Computed values

HSE06 predicts that RbLuSb2O7 (Imma) has a theoretical E_gap of 3.39 eV. HSE06 gives TaO2 (tantalum dioxide) (Immm) a theoretical minimum direct band gap of 1.59 eV. When TaO2 (P42/mnm) is measured, the band gap is 0.3 eV (film, spectroscopic ellipsometry).